First-principles data

Sc3TiN4 (#221); PET-OMAD-S (machine-learned potential); V/N: 10.6 Å³/atom
scheelite-type barium molybdate; PET-OMAD-S (machine-learned potential); V/N: 16.5 Å³/atom [expt.: volume = 16.67 Å³/atom (298 K, diffraction)]
periclase (magnesium oxide), (001) in-plane biaxial strain of -1.5%; MACE-MPA-0 (machine-learned potential); V/N: 9.5 Å³/atom [expt.: unstrained MgO (Fm-3m): volume = 9.34 Å³/atom (300 K, diffraction)]
RhCuAl2 (#156); r2SCAN; V/N: 14.0 Å³/atom
HfZrCN (#156); PBEsol; V/N: 12.1 Å³/atom
dibarium nitride (#166); r²SCAN+rVV10; V/N: 34.7 Å³/atom [expt.: volume = 35.03 Å³/atom (293 K, diffraction)]
NiAs-type IrSn (#194), (0001) in-plane biaxial strain of -0.8%; optB88-vdW; V/N: 20.4 Å³/atom [expt.: unstrained IrSn (P63/mmc): volume = 19.05 Å³/atom (diffraction)]
zinc-blende ZnTe; PBEsol; V/N: 27.9 Å³/atom [expt.: volume = 28.22 Å³/atom (diffraction)]